Calculated properties

According to vdW-DF, triclinic SnSiGeO₆ in P1 has an average volume per atom of 15 Å3/atom.
According to PBE, rhombohedral In₅NP₂As₂ in R3m has an average volume per atom of 25 Å3/atom.
According to PBEsol, monoclinic Mo₃NbTaZrC₆ in Pm has an average volume per atom of 11 Å3/atom.
At the PBE level, monoclinic GeSi₂C₂Sn in Cm shows an average volume per atom of 15 Å3/atom.
At the RPBE level, MoRu3 in Fm-3m shows an average volume per atom of 15 Å3/atom.
According to PBEsol, SiGeC2 in P-4m2 has an average volume per atom of 11 Å3/atom.
At the PBE level, half-Heusler PtMgSb shows an average volume per atom of 21 Å3/atom.
At the PBE level, orthorhombic MoWSi₄ in Cmmm shows an average volume per atom of 14 Å3/atom.
According to PET-OMAD-S (machine-learned potential), orthorhombic GaAl₃PSb₃ in Amm2 has an average volume per atom of 27 Å3/atom.
According to PBE+D3(BJ), hexagonal BiLi₃ in P6₃/mmc has an average volume per atom of 19 Å3/atom.
According to MACE-MPA-0 (machine-learned potential), trigonal Cd₂BaSb₂ in P3̄m1 has an average volume per atom of 33 Å3/atom.
According to PBEsol, monoclinic Ti₂ZrHfSi₄Ge₄ in P2 has an average volume per atom of 16 Å3/atom.
At the PBE level, Sn2Si6GeC7 in Imm2 shows an average volume per atom of 13 Å3/atom.
At the PET-OMat-S (machine-learned potential) level, tetragonal Al₄PtRh₂Ru in P4mm shows an average volume per atom of 14 Å3/atom.
According to PBE, Sn4Se7S in R3m has an average volume per atom of 28 Å3/atom.
According to SevenNet-0 (machine-learned potential), cubic BiFeV in F4̄3m has an average volume per atom of 18 Å3/atom.
At the PET-MAD-S 1.6 (machine-learned potential) level, WMo3 in Cmmm shows an average volume per atom of 16 Å3/atom.
According to PBEsol, tetragonal HfSiS in P4/nmm has an average volume per atom of 16 Å3/atom. When it is measured, the volume is 16.52 Å³/atom (diffraction).
At the PET-MAD-S 1.6+D3(BJ) (machine-learned potential) level, B3 BeS shows an average volume per atom of 14 Å3/atom.
At the MACE-MPA-0 (machine-learned potential) level, trigonal Cu₂Mn in P3̄m1 shows an average volume per atom of 13 Å3/atom.
At the PBE level, TiReSi in P-62m shows an average volume per atom of 14 Å3/atom.
At the PET-OMat-S (machine-learned potential) level, wulfenite (MoPbO₄) in I4₁/a shows an average volume per atom of 16 Å3/atom. In experiments on MoPbO4 (I41/a), the volume is 14.88 Å³/atom (diffraction).
At the PBEsol level, AlInGa2Zn2O8 in Pm shows an average volume per atom of 11 Å3/atom.
At the MACE-MPA-0 (machine-learned potential) level, monoclinic GaAlMg₃O₆ in Cm shows an average volume per atom of 11 Å3/atom.
According to PBEsol, tetragonal Si₃C₂Ge in I4̄m2 has an average volume per atom of 13 Å3/atom.
At the AM05 level, In2Hf2O7 in C2/m shows an average volume per atom of 15 Å3/atom.
At the SevenNet-0 (machine-learned potential) level, cubic Al₄CuCdO₈ in F4̄3m shows an average volume per atom of 10 Å3/atom.
At the revPBE level, rhombohedral Ti₂SrBaO₆ in R3m shows an average volume per atom of 13 Å3/atom.
At the MEAM (force field) level, bcc Co shows an average volume per atom of 11 Å3/atom. In the lab, Co (Fm-3m) shows a volume of 11.13 Å³/atom (diffraction).
According to SevenNet-l3i5 (machine-learned potential), orthorhombic Nb₂O₅ in Cmmm has an average volume per atom of 14 Å3/atom. In the lab, Nb2O5 (C2/c) shows a volume of 11.91 Å³/atom (diffraction).
According to LDA+SOC, cubic AcH₂ in Fm3̄m has an average volume per atom of 16 Å3/atom.
At the SevenNet-0 (machine-learned potential) level, tetragonal Cr₂Nb₂CN in P4mm shows an average volume per atom of 11 Å3/atom.